Calculations on Co2In4SnZr4 [#10] with r²SCAN yield a net magnetization of 0.0 Bohr magnetons per atom. Calculations on NaO5Pb3Pm [#174] with r²SCAN yield a formation energy per atom of -1.7 eV per atom. Calculations on F2Te3Zr2 [#14] with r2SCAN+rVV10 yield a formation energy per atom of -2.1 eV per atom. With r2SCAN+DMFT at 600 K with a fixed double counting, we obtain for As4Ba2Fe3Pd [#132] (double counting: fixed, bands: r2scan, kelvin: 600) a magnetic-ion character at the poorer band edge in DMFT, set to 0 if gapless or if a wide band determines the gap of 0.00 %. Calculations on MoO5Zr [#2] with r2SCAN+rVV10 yield a net magnetization of 0.0 Bohr magnetons per atom. With r²SCAN, we obtain for Nb2MoO6 [P21/c] a mean atomic volume of 12 A^3/atom. Calculations on KUVO6 [P21/c] with r2SCAN+rVV10 yield a mean atomic volume of 15 A^3/atom. When KUVO6 (P21/c) is measured, the volume is 15.65 Å³/atom (diffraction). Calculations on lutetium tellurate [#15] (ISPIN = 1) with r²SCAN yield a density ρ of 8.53 g cm⁻³ and a cohesive energy (E_coh) of 5.75 eV per atom. Calculations on Mo2O6Sn [#4] with r²SCAN yield a formation energy per atom of -2.0 eV per atom. Calculations on PdTiS2 [P3m1] with r2SCAN+rVV10 yield a density ρ of 5.21 g cm⁻³ and a cohesive energy (E_coh) of 4.90 eV per atom. Calculations on Au4Bi2S [#65] with r2SCAN+rVV10 yield a net magnetization of 0.0 Bohr magnetons per atom. With r²SCAN, we obtain for Cu2O3Zn2 [#3] a formation energy per atom of -1.1 eV per atom.